Computed values

Compound; Symmetry; System; Theory; Remark; Result; measured
orthorhombic AgCu2In; Cmmm; on the lattice of AgCu2Al; WC; -; "DOS within ~0.2 eV of EF 0.256 states/eV per atom; Fermi-surface average of vF 11.23 10⁵ m/s"; -
B1-MoN; Fm-3m; -; WC; -; "DOS within ~0.2 eV of EF 0.810 states/eV per atom; Fermi-surface average of vF 6.291 10⁵ m/s"; -
triclinic ordered GeS0.5Se0.5; P1; -; HSE06@PBE; -; theoretical E_gap 1.58 eV; GeS0.5Se0.5 (alloy, Pnma): band gap 1.38 eV (polarised absorption and photoreflectance)
SrInGa; Pnma; -; PBE+D3(BJ); -; DOS within ~0.4 eV of EF 0.348 states/eV per atom; -
cubic Na2KAlF6; Fm-3m; -; PBE; -; ΔHf -2.98 eV per atom; -
D023 titanium trialuminide; -; -; PBEsol; doubtful: it includes the strain energy of another functional's geometry; ΔHf -0.41 eV per atom; TiAl3 (DO22, I4/mmm): formation enthalpy -146.4 kJ/mol (298 K)
tetragonal In3P2As; I-4m2; -; MS2; doubtful: it includes the strain energy of another functional's geometry; ΔHf -0.23 eV per atom; -
monoclinic ZrWGe4; P2; +1.5% biaxial strain in the (001) plane, other dimensions held; r2SCAN+SOC; -; DOS within ~0.4 eV of EF 0.345 states/eV per atom; -